DFT results

Ag2Al7 (P-31m) by EAM (force field) → shear modulus (Hill average) 27.49 GPa, Young's modulus (Hill average) 75.19 GPa, elastic constant C11 134.2 GPa, elastic constant C12 76.89 GPa, elastic constant C13 72.35 GPa, elastic constant C33 138.7 GPa
hexagonal Ti₅Co (P6₃/mmc) by PBEsol+DMFT → largest lasting moment of a d shell in the paramagnet 0.178 μB, largest instantaneous moment of a d shell 1.677 μB, mass enhancement of the quasiparticles 1.211
cubic Co (Fm3̄m), (111)-oriented surface, thickness t = 10.0 Å by DFT (r2SCAN) → surface energy 2.40 J/m²; vs experimental value: Co (Fm-3m): mean surface energy 1.95 J/m² (solid-vapour, near melting point)
ZrCuSiAs-type LaZnAsO (P4/nmm), Cu(Zn), substitution level 1/8 by DFT (r2SCAN) → lattice constant a 4.072 Å, lattice constant c 9.128 Å, mean distance from the doped site to its 8 nearest neighbours 2.672 Å, change in volume per atom -0.642 %
tetragonal SrHfIr₂Al (I4̄m2), Vac(Hf)×, 25-site supercell by DFT (r2SCAN) → density of states within about 0.4 eV of the Fermi level 0.445 states/eV per atom
orthorhombic Mo₃GeSi₅ (Imm2), (110)-oriented surface, thickness t = 12.2 Å by DFT-PBEsol → work function 4.59 eV
monoclinic VMo₄ (C2/m), (001)-oriented surface, thickness t = 8.0 Å by hybrid DFT (HSE06) → density of states within about 0.2 eV of the Fermi level 0.535 states/eV per atom
trigonal La₃GeS₂ (P3̄m1), (112̄0)-oriented surface, thickness t = 6.4 Å by SOGGA → calculated band gap 0.00 eV
Pt3AuZn2 (P4/mmm), (110) surface, 10.1 Å film by PET-MAD-S 1.6 (machine-learned potential) → surface energy 1.62 J/m²
tetragonal Zr₃MoRh₂ (P4/mmm), Vac(Mo)×, vs. pure elements, 24 atoms/cell by DFT-PBEsol → formation energy 1.50 eV
tetragonal TiCo₂Sn (P4/mmm), (110)-oriented surface, thickness t = 8.7 Å by DFT (r2SCAN) (remark: doubtful) → largest spin moment on one atom 1.134 μB
tetragonal ZrTaC₂ (P4/nmm), (100)-oriented surface, thickness t = 6.4 Å by r2SCAN+SOC (remark: doubtful: it includes the strain energy of another functional's geometry) → surface energy 3.35 J/m²
cubic Ba₃GeO (Pm3̄m) by HSEsol → calculated band gap 0.00 eV; vs experimental value: Ba3GeO (orthorhombic inverse perovskite, Pnma): band gap 0.58 eV (ceramic, 300 K, diffuse reflectance)
orthorhombic RuAl₆ (Cmcm), Mg(Ru), substitution level 1/4 by SOGGA11 (remark: doubtful: it includes the strain energy of another functional's geometry) → substitution energy 3.94 eV
H3Fe2O3Cl (R-3m), Cu substituting for Fe (4-fold site), 1 in 8 by DFT (r2SCAN) (remark: doubtful: the reference from which the result counts may be unsound) → substitution energy 0.65 eV
Ga2V2O7 (C2/m), (010) surface, 12.8 Å film by DFT-PBEsol → work function 4.66 eV